DFT results

HSE06 gives neutral antisite Ga on the Ir sublattice (Ga_Ir) (9-fold site) in monoclinic Y4Ir4Ga [#12] (27-atom cell) a density of electronic states g(E) within roughly 0.4 eV on either side of the Fermi level of 0.487 states/eV per atom.

vdW-DF2 predicts that a (110)-oriented monoclinic AuSbTe surface [#15] (8.4 Å film) has a calculated band gap of 0.59 eV.

GGA-PBEsol predicts that rhombohedral RbEuS2 [#166] has a length of lattice vector a of 4.129 Å and a unit-cell parameter c of 22.55 Å. Measurements on RbEuS2 (R-3m) find a = 4.126, c = 22.89 Å.

GGA-PBEsol gives a thin (0001)-oriented layer of Ir4Co (about 11 Å thick ({111} on the underlying cubic axes)) a total magnetic moment per atom of 0.33 μ_B/atom.

HSE06 predicts that Ta on the Pd site (Ta_Pd) in NiAs-type palladium monotelluride (1 in 16) (remark: doubtful: it includes the strain energy of another functional's geometry) has a ΔE_sub of 1.01 eV.

optB88-vdW gives a neutral Hf vacancy (Vac_Hf) (site 3 of 3) in monoclinic Hf6VC7 [#12] (42-atom cell, from the pure elements) (remark: doubtful: it includes the strain energy of another functional's geometry) a formation energy E_f of 8.46 eV.

LDA (VWN) predicts that tetragonal TaTiNb4Ge4 [#83] has a density of electronic states g(E) within roughly 0.4 eV on either side of the Fermi level of 0.533 states/eV per atom.

r²SCAN predicts that a neutral Mn vacancy (V_Mn) in orthorhombic HfMnInS3 [#63] (36-atom cell, from the pure elements) (remark: not the ground state) has a formation energy E_f of 0.06 eV.